crystal, space group, case, lab value, functional, cell volume per atom [Å³/atom]
Pb2GeSe3, P-3m1, +0.5% biaxial strain in the (10-10) plane, -, GGA-PBEsol, 26.0
Bi4PO4I, No. 12, -, -, GGA-PBEsol, 19.3
SiGe, No. 119, -, -, PET-MAD-S 1.6 (machine-learned potential), 21.4
Mg4HfSnSi2N8, No. 1, -, -, revTPSS, 12.3
GaAl2PAs2, No. 156, -, -, PET-OMAD-S (machine-learned potential), 22.0
Cu2C, Pnnm, -, -, AM05, 10.4
Ta3WMo4N4, P4mm, -1.5% biaxial strain in the (001) plane, -, PET-MAD-S 1.6 (machine-learned potential), 12.0
MoWO6, P4mm, -2.4% biaxial strain in the (001) plane, -, SevenNet-0 (machine-learned potential), 14.3
YLuTa2O8, No. 5, -, -, GGA-PBE, 12.4
RbKO, No. 129, -, -, SevenNet-l3i5+D3(BJ) (machine-learned potential), 24.3
CoNiGeSi, No. 26, uniaxial strain ε = +3% along [100], -, PET-MAD-S 1.6 (machine-learned potential), 12.4
HfVO4, No. 113, -, -, GGA-PBE, 11.3
Ru5Rh, C2/m, +0.8% biaxial strain in the (001) plane, -, r²SCAN, 13.8
LuZr, No. 8, uniaxial strain ε = -1.6% along [010], -, PET-OMAD-S (machine-learned potential), 24.3
Cd2SeTe, No. 187, -, -, PET-MAD-S 1.6 (machine-learned potential), 25.8
NaNbS2, No. 194, -, volume 17.81 Å³/atom (diffraction), CHGNet 0.3.0 (machine-learned potential), 18.1
RbScO2, No. 166, -, RbScO2 (P63/mmc): volume 14.63 Å³/atom (diffraction), LDA, 13.9
AlBP2, P3m1, -, -, GGA-PBEsol, 15.8
MnNiB3O7, No. 67, -, -, PBE+U, 8.7
Na2ZnBr4, No. 62, +1.6% (001) biaxial strain, unstrained Na2ZnBr4 (Pnma): volume 29.81 Å³/atom (diffraction), PET-OMat-S (machine-learned potential), 32.1
MgCoO2, No. 8, -, -, GGA-PBE, 12.0
TaVSe5, I4mm, at 1.5 GPa, -, MACE-MPA-0 (machine-learned potential), 36.0
Cd5S4Se, No. 44, uniaxial strain ε = -2.4% along [001], -, Stillinger-Weber (force field), 25.1
cubic zirconia, No. 225, -, volume 11.34 Å³/atom (diffraction), optB88-vdW, 11.2
K2Fe3TiF12, C2/m, -, -, PBE+U, 16.7
Hg2SeTe, No. 160, -, -, GGA-PBEsol, 31.8
anatase (titanium dioxide), -, uniaxial strain ε = +2% along [001], unstrained TiO2 (I41/amd): volume 11.36 Å³/atom (diffraction), rigid-ion Morse (force field), 11.5
Sn3C2Ge, No. 119, -, -, PET-MAD-S 1.6 (machine-learned potential), 19.6
alpha-cristobalite silica, No. 92, -, "volume 14.11 Å³/atom (10 K, diffraction)", WC, 13.0
ZrGeSiO6, No. 3, -, -, SCAN, 18.3
CoPSe3, No. 148, 4 GPa, -, r2SCAN+rVV10, 18.4
Ga2AlAs2Sb, Cm, -, -, GGA-PBE, 25.7